compound; space group; case; experimental value; theory; result
Cu; Fm-3m; -; volume = 11.81 Å³/atom (diffraction); EAM (force field); volume 12 Å³/atom
orthorhombic ordered W₀.₅Mo₀.₅Si₂; No. 65; (100) facet, 4.6 Å thick film; -; PBE; surface energy 2.2 J/m2